Simulation summary

formula  space group  system  functional  remark  result  measured
In$_{3}$Zr$_{4}$N$_{3}$  R$\bar{3}$m  -  r2SCAN  -  energy of formation -1.2 eV per atom  -
YPd2Sn  Fm-3m  (110) surface  r2SCAN+rVV10  -  surface energy 1.3 J/m²  -
BaNiGe  Pnma  -  r2SCAN  -  volume 25 Å³ per atom  volume 25.03 Å³/atom (293 K, diffraction)
Sr$_{2}$ZnO$_{2}$Cl$_{2}$  I4/mmm  -  r2SCAN  -  density 4.51 g/cm³; energy above competing phases 11 meV/atom; cohesive energy 4.47 eV/atom  -
LiCu$_{2}$I$_{3}$  Imm2  gap: HSE06, wavelength: 589, thickness: 500  PBE with spin-orbit coupling, by independent particles and with the shift to HSE06's gap, at 589 nm  -  refractive index at 589 nm, if that lies below the direct gap with spin-orbit coupling 2.24; birefringence at 589 nm, if that lies below the direct gap with spin-orbit coupling 0.032  -
spinel-like lithium cobalt oxide  -  -  r2SCAN  -  volume 8 Å³ per atom  LiCoO2 (R-3m): volume 8.04 Å³/atom (298 K, diffraction)
RbRh$_{2}$As$_{2}$  I4/mmm  (001) slab  r2SCAN+rVV10  -  work function 1.6 eV  -
Ag3 Cl6 Rh1  P-31c  -  HSE06  -  computed band gap 3.0 eV  -
Ho$_{2}$IrPt  P4/mmm  -  r2SCAN  4f moments left out; the magnetic order is undecided  largest atomic moment 0.23 μB; magnetisation 0.00 T; size of the spin polarisation at Fermi level 0.0 %; lead of parallel spins over the best other order -2 meV per magnetic atom  -
lanthanum tantalum oxynitride  Fmmm  -  r2SCAN+rVV10  -  volume 13 Å³ per atom  -
Mg$_{2}$Hf$_{3}$  P$\bar{3}$m1  -  r2SCAN  -  energy of formation 0.1 eV per atom  -
zinc-doped InAs with a dopant concentration of 10^20.65 cm⁻³, grown at 900 °C and anion share 0.7  -  -  VASP (PBEsol with hybrid band edges)  -  log10 of the holes per cm³ 19.58; log10 of the compensating charge per cm³ 20.23; log10 of the solubility per cm³ 21.00; supersaturation -0.0562 eV  -
vacancy-ordered double perovskite rubidium hexaiodoplatinate  -  -  r2SCAN+rVV10  -  density 5.36 g/cm³; energy above competing phases -56 meV/atom; cohesive energy 2.74 eV/atom  -
LiIr$_{2}$Al  Fm$\bar{3}$m  (331) slab  r2SCAN  -  surface energy 2.3 J/m²  -
PbTiO$_{4}$  P$\bar{4}$2$_{1}$m  (110) slab  G0W0 from r2SCAN, with the vacuum from r2SCAN  -  ionisation energy by G0W0 8.08 eV; electron affinity by G0W0 5.86 eV  -
Zr11Te8  P2/m  (001) surface  r2SCAN+rVV10  -  surface energy 1.1 J/m²  -
cesium hexachlorotitanate  Fm$\bar{3}$m  -  HSE06  -  computed least direct gap 3.59 eV  -
Pt$_{2}$NiAl  P4/mmm  H$_{i}$ center  r2SCAN  -  binding energy of one added H atom -0.36 eV; volume that one added H atom takes up 2.1 Å³; change of the cell's net moment with one H atom added -0.85 μB  -
scandium oxyfluoride  R$\bar{3}$m  (0001) slab  r2SCAN+rVV10  -  ionization potential 7.8 eV  -
Si: the Si(001) surface with 1 C and 2 H added, and 2 Si removed, structure 1a4b98  -  -  r2SCAN  -  energy from the start -1.98 eV  -
H in the Rh matrix with 8 ppm Ir solute at +1.2 GPa and a temperature of 135 °C  -  -  PBE with harmonic transition-state theory and trapping  positive pressure is hydrostatic tension  log10 of the apparent D in m²/s -12.18  -
LaRuGe3  I4mm  -  r2SCAN  -  density 7.63 g/cm³; energy above competing phases -41 meV/atom; cohesive energy 5.03 eV/atom; states at Fermi level 0.39 per eV per atom  -
GaAs (0.7 µm, 1e15 cm⁻³ doping)  -  -  VASP (mBJ)  -  breakdown voltage 24.4 V; electrons' ionisation threshold 2.98 eV; electrons' drift velocity at breakdown 0.498 10⁷ cm/s; field at which holes ionise 10⁴ times per cm 0.341 MV/cm  -
ZnW$_{2}$O$_{2}$S$_{5}$  C2  (100) slab, against: water  HSE06, with the vacuum from r2SCAN+rVV10  -  ionisation energy by HSE06 7.52 eV; electron affinity by HSE06 5.31 eV  -